First-principles data

With PET-OMat-S (machine-learned potential), we obtain for VAl12 (space group Im-3) a ΔEf of -0.09 eV atom⁻¹.
With DFT (LDA), we obtain for ZrTi2Co2Si3 (space group #63) (remark: doubtful: it includes the strain energy of another functional's geometry) a ΔEf of -0.90 eV atom⁻¹.
With PET-OMAD-S (machine-learned potential), we obtain for a neutral silver-on-gallium antisite (AgGa) in ScAgGa (space group #187) (36-atom cell, chemical potentials of the pure elements) a defect formation energy of 1.09 eV.
With MACE-MPA-0+D3(BJ) (machine-learned potential), we obtain for Y4Al3GaO12 (space group #2) a ΔEf of -3.42 eV atom⁻¹.
With DFT (LDA), we obtain for a two-dimensional (2D) nanosheet of Ta2W3S8Se2 (space group #8) (1 monolayer) an E_vac − E_VBM of 5.94 eV.
Calculations on a neutral molybdenum vacancy defect (VMo) in Mo2GaB (space group #194) (32-atom supercell) with DFT (r2SCAN) yield a mean radial shift ⟨Δr⟩ of the defect's first neighbours (negative if inward) of -0.221 angstrom and a maximum host-atom displacement Δr_max of 0.222 angstrom.
With DFT (r2SCAN), we obtain for Bi substituting for Ge (site 3 of 3) in Ca5Ge3O11 (space group P-1) (1 in 6) a total magnetic moment per cell of 1 μB and a highest spin magnetic moment among all atomic sites of 0.343 μB.
With DFT (r2SCAN), we obtain for Bi2Si3O9 (space group #176) a lattice parameter along the a axis of 6.836 angstrom and a cell length c of 9.518 angstrom.
Calculations on the (10-10) surface of SrMgAu2Ga2 (space group P-3m1) (11.6 Å film) with DFT (PBEsol) yield a vacuum work function of 4.37 eV.
Calculations on a neutral hydrogen vacancy defect (VH) (6-fold site) in Cs3CdH5 (space group #140) (36-atom cell, chemical potentials of the pure elements) with DFT (r2SCAN) yield a defect formation energy of 0.97 eV.
With PET-OMat-S (machine-learned potential), we obtain for Nb4Ru4C3N (space group I4mm) (remark: doubtful: the cell and its end members may not have kept one structure) a formation energy referenced to the P4/nmm phases of NbRuN and NbRuC of 7.972 meV/atom.
Calculations on H3OBr (space group #160) with HSEsol yield a computed smallest valence-to-conduction band gap at the same k-point of 5.599 eV and a harmonic average of the effective mass of holes over crystal directions of 1.440 m₀.
Calculations on W3VS7Te (space group #156) with r2SCAN+D3(BJ)-ATM yield an average DOS within approximately ±0.4 eV of the Fermi level of 0.111 states/eV per atom, a spin polarization ratio near the Fermi energy of -50.09 % and a highest spin magnetic moment among all atomic sites of 0.840 μB.
With hybrid DFT (HSE06), we obtain for Co3B (space group #121) a computed energy gap of 0.00 eV. In the lab, Co3B (Pnma) shows a band gap of 0 eV (a metal, no gap).
Calculations on a (001)-oriented surface of α-Sr2VO4 (space group #139) (12.6 Å slab) with DFT (PBEsol) yield a vacuum work function of 1.82 eV.
With DFT (PBEsol), we obtain for RbTlAu2I4 (space group #23) (remark: without LO-TO splitting) a highest phonon wavenumber at q = 0 (without LO–TO splitting) of 190 cm⁻¹.
Calculations on the (11-20) surface of Ta3NbC2N2 (space group P-6m2) (6.0 Å film) with DFT (r2SCAN) yield an average DOS within approximately ±0.2 eV of the Fermi level of 0.567 states/eV per atom.
With vdW-DF-cx, we obtain for Mn2Ga (space group #139) an average DOS within approximately ±0.4 eV of the Fermi level of 0.956 states/eV per atom.
Calculations on the (010) surface of Cd2HgS3 (space group Cmc21) (10.8 Å film) with hybrid DFT (HSE06) yield a computed smallest valence-to-conduction band gap at the same k-point of 2.073 eV.
With hybrid DFT (HSE06), we obtain for a (10-10)-oriented surface of Y3PtIn5 (space group #189) (19.2 Å slab) (remark: doubtful: it includes the strain energy of another functional's geometry) a surface energy of 1.07 J/m2.
With r2SCAN+D3(BJ), we obtain for HgTeCl (space group P-1) a ΔEf of -0.50 eV atom⁻¹.
Calculations on tantalum at the germanium position (TaGe) in Ge2N2O (space group #8) (sublattice concentration 1/12) with hybrid DFT (HSE06) yield a computed largest gap near EF of 3.356 eV, a computed HOMO-LUMO energy gap ΔEHL of 0.833 eV, a total magnetic moment per cell of 1 μB and a highest spin magnetic moment among all atomic sites of 0.364 μB.
With DFT (PBEsol), we obtain for Cd4MnS4Se (space group I-4) an electron effective mass m* of 0.07 m₀.
With DFT (PBEsol), we obtain for iron at the ruthenium position (FeRu) in Ca2RuNiGe2 (space group #115) (sublattice concentration 1/4) an average DOS within approximately ±0.4 eV of the Fermi level of 0.656 states/eV per atom, a spin polarization ratio near the Fermi energy of 3.52 %, a total magnetic moment per cell of 1.33 μB and a highest spin magnetic moment among all atomic sites of 1.393 μB.
With DD-r2SCANH, we obtain for Al2OSe2 (space group Imm2) a computed energy gap of 5.08 eV.
Calculations on a neutral silicon vacancy defect (VSi) (4-fold site) in a sheet of Si2Te3 (30-atom supercell) with DFT (r2SCAN) yield an average DOS within approximately ±0.4 eV of the Fermi level of 0.318 states/eV per atom.
With hybrid DFT (HSE06), we obtain for TiAu3Zn2 (space group #123) a net magnetic moment μ of 0.22 Bohr magnetons per atom.
With DFT (r2SCAN), we obtain for a neutral Mg vacancy (site 2 of 4) in Mg7ZnO8 (space group Pmmm) (32-atom cell) a mean radial shift ⟨Δr⟩ of the defect's first neighbours (negative if inward) of 0.125 angstrom and a maximum host-atom displacement Δr_max of 0.172 angstrom.
Calculations on HgSe (space group #31) with hybrid DFT (HSE06) yield a computed smallest valence-to-conduction band gap at the same k-point of 0.717 eV. In experiments on HgSe (F-43m), the band gap is 0.0 eV (zero-gap material).
Calculations on a (11-20)-oriented surface of ScPdGa (space group #187) (10.9 Å slab) with DFT (r2SCAN) yield a vacuum work function of 4.36 eV.
With r2SCAN+D3(BJ)-ATM, we obtain for K2UO4 (space group #139) an average volume per atom of 17.6 Å^3/atom. As measured, it has a volume of 17.62 Å³/atom (diffraction).
Calculations on the (100) surface of CeRh2B2C (space group I4/mmm) (7.6 Å film) with DFT (r2SCAN) yield a mean nearest-neighbour distance of 1.887 angstrom, a height difference between the highest and lowest nuclei in the film of 5.715 angstrom and a separation of the closest pair of atoms of 1.470 angstrom.